MgSnO2(OH)2 (P1) by r2SCAN+rVV10 → V/N 9.9 Å³/atom
zinc-blende indium antimonide (F-43m) by DFT (r2SCAN) → V/N 35.2 Å³/atom [measured: volume 33.98 Å³/atom (diffraction)]
Ag<sub>3</sub>Rb<sub>3</sub>As<sub>2</sub> (R-3m) by DFT (r2SCAN) → V/N 30.1 Å³/atom
Zn<sub>2</sub>AuK<sub>3</sub>As<sub>3</sub> (P-62m) by DFT-PBE → V/N 28.0 Å³/atom
Na3VO4 (P-43n) by DFT-PBE → V/N 14.4 Å³/atom
SnH4 (C2/c) by rev-vdW-DF2 → V/N 15.9 Å³/atom
KNiSbO4 (Cm) by DFT (r2SCAN) → V/N 14.4 Å³/atom
GaRh<sub>2</sub>USi (P4/nmm) by DFT (r2SCAN) → V/N 17.1 Å³/atom